{"formula": "La-Zn-Al compound LaZn3Al", "sg": "I4mm", "xc": "GGA-PBEsol", "ΔHf [eV atom⁻¹]": -0.36}
{"formula": "cadmium mercury zinc oxide (CdHgZn3O5)", "sg": "R3m", "xc": "r²SCAN-L", "remark": "doubtful: it includes the strain energy of another functional's geometry", "ΔHf [eV atom⁻¹]": -1.18}
{"formula": "Co-Cu-Al compound Co2CuAl4", "sg": "R-3m", "xc": "RPA@r²SCAN", "ΔHf [eV atom⁻¹]": -0.34}
{"formula": "manganese nickel fluoride (MnNiF6)", "sg": "R-3", "xc": "BLYP", "remark": "doubtful: it includes the strain energy of another functional's geometry", "ΔHf [eV atom⁻¹]": -2.21}
{"formula": "MnCo5Ga2", "sg": "I4/mmm", "xc": "PET-OMat-S (machine-learned potential)", "ΔHf [eV atom⁻¹]": -0.12}
{"formula": "Nb-Mn-Rh compound Nb5MnRh4", "sg": "P4/mmm", "xc": "LDA", "remark": "doubtful: it includes the strain energy of another functional's geometry", "ΔHf [eV atom⁻¹]": -0.32}
{"formula": "beryllium zinc lead arsenide (BeZnPb2As4)", "sg": "I-42m", "xc": "MACE-MPA-0 (machine-learned potential)", "ΔHf [eV atom⁻¹]": 0.00}
{"formula": "In3La3Se2S4", "sg": "P1", "xc": "LDA", "remark": "doubtful: it includes the strain energy of another functional's geometry", "ΔHf [eV atom⁻¹]": -1.39}
{"formula": "Mn2N (dimanganese nitride)", "sg": "P6_3/mmc", "xc": "optB88-vdW", "ΔHf [eV atom⁻¹]": -0.45}
{"formula": "Ti-Au compound Ti5Au", "sg": "C2/m", "xc": "PET-MAD-S 1.6 (machine-learned potential)", "remark": "doubtful: it relaxed to a cell whose proportions differ from the given one's by over 8%", "ΔHf [eV atom⁻¹]": -0.17}
{"formula": "PdSe2 (palladium diselenide)", "sg": "P6_3/mmc", "xc": "optB88-vdW", "remark": "doubtful: it includes the strain energy of another functional's geometry", "ΔHf [eV atom⁻¹]": -0.01}
{"formula": "Ca-Y-Li-Pb compound CaYLi2Pb2", "sg": "P-3m1", "xc": "OFR2", "remark": "doubtful: it includes the strain energy of another functional's geometry", "ΔHf [eV atom⁻¹]": -0.57}
{"formula": "Al4PAsSb2", "sg": "I-42m", "xc": "MACE-MPA-0 (machine-learned potential)", "ΔHf [eV atom⁻¹]": -0.32}
{"formula": "Mn-Ag-Ga compound MnAgGa2", "sg": "P4/mmm", "xc": "MACE-MPA-0 (machine-learned potential)", "ΔHf [eV atom⁻¹]": -0.05}
{"formula": "Ga3AlAsBi3", "sg": "Pmm2", "xc": "r²SCAN", "ΔHf [eV atom⁻¹]": -0.10}
{"formula": "PtSi (platinum silicide)", "sg": "Pmmn", "xc": "r²SCAN-L", "remark": "doubtful: it includes the strain energy of another functional's geometry", "ΔHf [eV atom⁻¹]": -0.40, "experiment": "PtSi (Pnma): formation enthalpy -120 kJ/mol (298.15 K)"}